orthorhombic BaSrZrTiO$_{6}$ (space group Pmmm)
functional: optB88-vdW
calculated band gap: 2.31 eV

LiCl (space group P63mc)
functional: HSE06+D3(BJ)
calculated band gap: 7.27 eV
experiment: LiCl (Fm-3m): band gap 9.5 eV (approximate, exciton absorption not clearly separated, optical absorption)

α-germanium monosulfide, two-dimensional structure, 2 layers
functional: PBE0@PBE
calculated band gap: 2.63 eV
experiment: GeS (Pnma): band gap 1.6 eV (nanostructure, 60 layers, absorption edge)

tetragonal Cd$_{2}$ZnTe$_{3}$(100) slab (space group I$\bar{4}$m2), 6.7 Å film
functional: PBEsol
calculated band gap: 1.48 eV

Si$_{3}$H, two-dimensional structure, with Br for the outermost H
functional: WC
calculated band gap: 0.76 eV

tetragonal ordered Sc$_{0.5}$In$_{0.5}$N(110) slab (space group P4/mmm), 4.5 Å film
functional: r²SCAN+rVV10
calculated band gap: 0.27 eV

monoclinic Ga$_{4}$PAsSb$_{2}$ (space group Cm)
functional: rSCAN
calculated band gap: 0.63 eV

Rb3Bi, (0001) film, about 12 Å thick, with Cs for the outermost Rb
functional: SCAN
calculated band gap: 0.29 eV

baddeleyite-type titanium dioxide
functional: HSEsol
calculated band gap: 3.76 eV
experiment: TiO2 (phase not stated): band gap 3.0 eV (298 K)

trigonal CuFeOSe(11$\bar{2}$0) slab (space group P3m1), 7.0 Å film
functional: PBE
remark: not the ground state
calculated band gap: 0.00 eV

Cs$_{2}$PtBr$_{6}$ (cesium hexabromoplatinate), (110) surface slab, about 8 Å thick
functional: WC
calculated band gap: 1.64 eV

monoclinic HfTiS$_{2}$Se$_{2}$ (space group Pm), two-dimensional structure, 2 layers
functional: RPBE
calculated band gap: 0.00 eV